Formula	Space group	Case	lab value	Functional	Remark	Result
ordered Rb<sub>0.5</sub>K<sub>0.5</sub>MgF<sub>3</sub>	P4/mmm	-0.8% biaxial strain in the (001) plane	-	PBE	-	volume 13.8 A^3/atom
Ti<sub>2</sub>Ru<sub>3</sub>RhAl<sub>2</sub>	P4/mmm	+1% biaxial strain in the (001) plane	-	PET-OMAD-S (machine-learned potential)	-	total energy per atom referenced to zero strain 3.341 meV/atom; average of the two in-plane principal stresses (tension taken as positive) 3.874 GPa
AlBP2	R3m	-	-	PW91	-	calculated lowest direct bandgap 1.433 eV
ZnSiPBi	R3m	-	-	PBE	-	volume 25.2 A^3/atom
Ti<sub>2</sub>Nb<sub>4</sub>C<sub>3</sub>	P-3m1	-	-	PBE	-	volume 13.9 A^3/atom
ordered Cs<sub>0.5</sub>K<sub>0.5</sub>Cl	R-3m	-0.5% biaxial strain in the (0001) plane	-	PBEsol	-	lattice strain Δd/d<sub>0</sub> of the (0001) planes 0.541 %
TiTaNbRu<sub>3</sub>	Pmm2	-	-	PET-OMAD-S (machine-learned potential)	-	lowest q = 0 optical phonon frequency ν<sub>opt</sub> (minus sign if imaginary) 66.17 cm⁻¹
rock-salt indium arsenide	Fm-3m	-	InAs (F-43m): highest zone-centre phonon 221.8 cm⁻¹ (polycrystal, 295 K, micro-Raman)	r2SCAN	without LO-TO splitting	highest optical phonon frequency at Γ 112 cm⁻¹
SrCaTiSnO<sub>6</sub>	P4mm	-	-	revTPSS	doubtful	electron effective mass m* 0.66 m_0
Sc<sub>2</sub>Ge<sub>2</sub>Te<sub>5</sub>	P-3m1	-	-	rVV10	without LO-TO splitting	highest optical phonon frequency at Γ 227 cm⁻¹
TaWS<sub>4</sub>	-	isolated sheet, +1.5% uniaxial strain in its plane, at right angles to a shortest lattice vector	-	PBEsol	-	resulting in-plane strain in the transverse direction -0.357 %
In<sub>2</sub>AlP<sub>2</sub>As	P3m1	-	-	r2SCAN	without LO-TO splitting	highest optical phonon frequency at Γ 382 cm⁻¹
AlCu	P-6m2	+1% uniaxial strain along [1-100]	unstrained AlCu (body-centered orthorhombic): density 5.13 g/cm³	PBEsol	-	a-axis length 2.776 Å; c-axis length 4.039 Å; density 5.621 g/cm^3; average distance from each atom to its closest neighbor 2.572 Å; shortest Al nearest-neighbour distance 2.572 Å; longest Al bond length in the first coordination shell 2.776 Å
Au<sub>9</sub>InSnSb	P4mm	-	-	PBE+D3(BJ)	doubtful: it includes the strain energy of another functional's geometry	formation enthalpy -0.01 eV per atom
ordered YAlGe<sub>0.75</sub>Si<sub>0.25</sub>	Amm2	+3% biaxial strain in the (001) plane	-	PBE	-	DOS near E<sub>F</sub> (about ±0.4 eV) 0.322 states/eV per atom
IrRuNi<sub>6</sub>Si<sub>8</sub>	Pm	-	-	MACE-MPA-0 (machine-learned potential)	-	bulk modulus 167 GPa
YAlBN3	P3m1	-	-	PBEsol	-	calculated lowest direct bandgap 1.969 eV
ordered In<sub>0.5</sub>Sc<sub>0.5</sub>N	P3m1	-	-	HSEsol	-	calculated lowest direct bandgap 2.446 eV
TaNbS<sub>5</sub>	Cm	-	-	MACE-MPA-0 (machine-learned potential)	-	volume 26.8 A^3/atom
PbZnSSe	Pmm2	-	-	PBE0@PBE	-	calculated lowest direct bandgap 2.670 eV
PdNiGe<sub>2</sub>	Pmc2<sub>1</sub>	-	-	LDA	-	a-axis length 3.465 Å; lattice constant b 5.947 Å; c-axis length 5.467 Å; density 9.150 g/cm^3; average distance from each atom to its closest neighbor 2.368 Å
Fe<sub>7</sub>Pt	Im-3m	-	-	LDA	-	volume 11.4 A^3/atom
BaSnO2Se	P4/mmm	-	-	MACE-MPA-0 (machine-learned potential)	-	lowest q = 0 optical phonon frequency ν<sub>opt</sub> (minus sign if imaginary) -110.5 cm⁻¹
ordered SrZr<sub>0.5</sub>Ti<sub>0.5</sub>O<sub>3</sub>	Pmm2	-	-	MACE-MPA-0+D3(BJ) (machine-learned potential)	-	formation enthalpy -3.39 eV per atom
ordered Ge<sub>0.25</sub>Si<sub>0.75</sub>	R3m	-	-	SevenNet-0 (machine-learned potential)	-	single-crystal elastic constant C44 36.51 GPa
LaLiGa3	I-4m2	-	-	PET-MAD-S 1.6 (machine-learned potential)	-	lowest q = 0 optical phonon frequency ν<sub>opt</sub> (minus sign if imaginary) 71.40 cm⁻¹
L12 Pt3In	Pm-3m	-	-	PBEsol	-	formation enthalpy -0.37 eV per atom
ordered GeSe<sub>0.5</sub>Te<sub>0.5</sub>	Pmn2<sub>1</sub>	+2.25% shear strain between [001] and [010]	-	r2SCAN	-	harmonic average of the effective mass of holes over crystal directions 0.205 m_0
WSSe	-	isolated sheet	-	PBE	doubtful	ionization potential 5.76 eV
ordered Hf<sub>0.5</sub>Zr<sub>0.5</sub>S<sub>2</sub>	P-4m2	-	-	PBE	-	harmonic average of the effective mass of holes over crystal directions 0.395 m_0
AsGaSe<sub>2</sub>Te	R3m	on the lattice of SbGaSe2Te	-	PBE+D3(BJ)	-	average distance from each atom to its closest neighbor 2.727 Å; As-site bond length averaged over the 6 nearest neighbours 2.768 Å
V<sub>3</sub>CN<sub>2</sub>	R32	on the lattice of Nb3CN2	-	LDA (VWN)	-	DOS near E<sub>F</sub> (about ±0.2 eV) 0.836 states/eV per atom